Simulation summary

rVV10 run on silicon(IV) fluoride (SiF4) [#15], +2% biaxial strain in the (001) plane, other dimensions held (remark: doubtful) finished: hole mass (harmonic mean over directions) = 7.398 m_e
DFT-HSE06 run on AlSiO3 [#162], +1.5% biaxial strain in the (0001) plane, other dimensions held finished: theoretical smallest direct gap = 6.763 eV, hole mass (harmonic mean over directions) = 0.783 m_e, energy relative to the unstrained cell = 6.757 meV/atom, mean in-plane stress, positive in tension = 6.925 GPa
DFT-r2SCAN run on SrHfS3 [R-3] finished: volume = 25.3 Å³/atom
r2SCAN+D3(BJ) run on C18H8N4O2 [#12], at 6 GPa (remark: doubtful) finished: mean electron effective mass = 1.42 m_e
EAM (force field) run on intermetallic ZrCo3 [#221] finished: bulk modulus = 170 GPa
DFT-PBEsol run on monostrontium ruthenate (SrRuO3) [#62], +3.38% shear strain between [010] and [100] finished: energy relative to the unstrained cell = 2.448 meV/atom, shear stress = 1.709 GPa
mTASK run on Y2Ir6B (yttrium iridium boride) [#225], +2% biaxial strain in the (001) plane finished: density of states within about 0.2 eV of the Fermi level = 0.413 states/eV per atom
HSE06+D3(BJ) run on indium oxide bromide (InOBr) [#59] finished: theoretical smallest direct gap = 3.632 eV
DFT-HSE06 run on Ba2RuHgN (barium ruthenium mercury nitride) [#123] finished: formation energy = -0.40 eV/atom
SevenNet-l3i5 (machine-learned potential) run on CaAlNO [#29] finished: shear modulus (Hill average) = 52.17 GPa, Young's modulus (Hill average) = 136.6 GPa, Poisson's ratio (Hill average) = 0.309, longitudinal speed of sound in a polycrystal = 7.929 km/s, transverse speed of sound in a polycrystal = 4.168 km/s, elastic Debye temperature = 584.0 K
PET-MAD-S 1.6 (machine-learned potential) run on Ag2HgSnS2Te2 [#5] finished: bulk modulus = 43 GPa
DFT-r2SCAN run on MgZn2O3 [I-4m2], -1% biaxial strain in the (110) plane finished: volume = 11.8 Å³/atom
PET-OMat-S (machine-learned potential) run on intermetallic Fe2Pd2Ni3 [#12] (remark: without LO-TO splitting) finished: highest zone-center phonon frequency = 263 cm-1
EAM (force field) run on intermetallic MoAu3 [#139] (remark: doubtful: it relaxed to a cell whose proportions differ from the given one's by over 8%) finished: bulk modulus = 155 GPa
AM05 run on gamma′-tetracobalt nitride, +1.5% biaxial strain in the (001) plane finished: volume = 10.0 Å³/atom
optB88-vdW run on intermetallic Ni3CuIn2 [#156] (remark: doubtful: it includes the strain energy of another functional's geometry) finished: formation energy = 0.31 eV/atom
PET-OMat-S (machine-learned potential) run on CsSrCO3F [P-6m2], -3% biaxial strain in the (11-20) plane, other dimensions held finished: energy relative to the unstrained cell = 11.19 meV/atom, mean in-plane stress, positive in tension = -3.578 GPa
PET-OMat-S (machine-learned potential) run on TiRu6Ge6 (titanium ruthenium germanide) [#191] finished: volume = 15.5 Å³/atom
DFT-PBEsol run on Al4Se4TeS [#25] finished: volume = 27.4 Å³/atom
DFT-r2SCAN run on barium metatitanate (BaTiO3) [#38] finished: lowest optical phonon at the zone centre (negative if imaginary) = -73.40 cm⁻¹, mean electronic relative permittivity = 5.294, long-wavelength refractive index (mean over directions) = 2.301; vs experiment: refractive index = 2.395 (orthorhombic, at 589 nm, least principal value); BaTiO3 (tetragonal perovskite, P4mm): electronic permittivity = 5.3 (single crystal, ellipsometry)
DFT (LDA) run on intermetallic Ti2Ag [#139], -2.25% uniaxial strain along [001], other dimensions held finished: density of states within about 0.2 eV of the Fermi level = 0.672 states/eV per atom, mean Fermi velocity = 3.339 10⁵ m/s
DFT (LDA) run on Mg4LaAl3 [P4/mmm] finished: volume = 23.0 Å³/atom
HSE06+D3 run on C2H4N2O2 [#14] finished: theoretical smallest direct gap = 4.947 eV, hole mass (harmonic mean over directions) = 2.469 m_e
rVV10 run on C30H32N2O2 [#2], at 1 GPa finished: lowest optical phonon at the zone centre (negative if imaginary) = 53.98 cm⁻¹
HISS run on potassium metaniobate (KNbO3) [#221], -0.5% uniaxial strain along [001] finished: onset of strong absorption (10 per μm) = 4.444 eV, reflectance at 589 nm = 14.59 %, refractive index at 589 nm = 2.236, extinction coefficient at 589 nm = 0.000, refractive index at 193 nm = 2.369, extinction coefficient at 193 nm = 1.315; vs experiment: unstrained KNbO3 (Amm2): refractive index = 2.33 (at 633 nm)
PET-MAD-S 1.6 (machine-learned potential) run on intermetallic La4In3 [#148] finished: formation energy = -0.55 eV/atom
MACE-MPA-0 (machine-learned potential) run on MnCoSi2 (manganese cobalt silicide) [#4] finished: formation energy = -0.55 eV/atom
DFT-r2SCAN run on SnCd2S2Se [#107], -0.75% biaxial strain in the (110) plane finished: volume = 22.4 Å³/atom
MACE-MPA-0 (machine-learned potential) run on intermetallic Fe4PtPd [#216], -1% uniaxial strain along [001] finished: energy relative to the unstrained cell = 0.735 meV/atom, uniaxial stress, positive in tension = -1.808 GPa
DFT-PBEsol run on Mg2Pt4B [Cmmm], at 12 GPa finished: density of states within about 0.2 eV of the Fermi level = 0.285 states/eV per atom
DFT-r2SCAN run on Al7Sb5As2 [#160], -1% biaxial strain in the (0001) plane finished: hole mass (harmonic mean over directions) = 0.263 m_e, energy relative to the unstrained cell = 2.321 meV/atom, mean in-plane stress, positive in tension = -1.361 GPa
DFT-PBEsol run on intermetallic Fe5RuPd4 [#65] finished: longest distance from Fe to its first shell of neighbours = 2.703 Å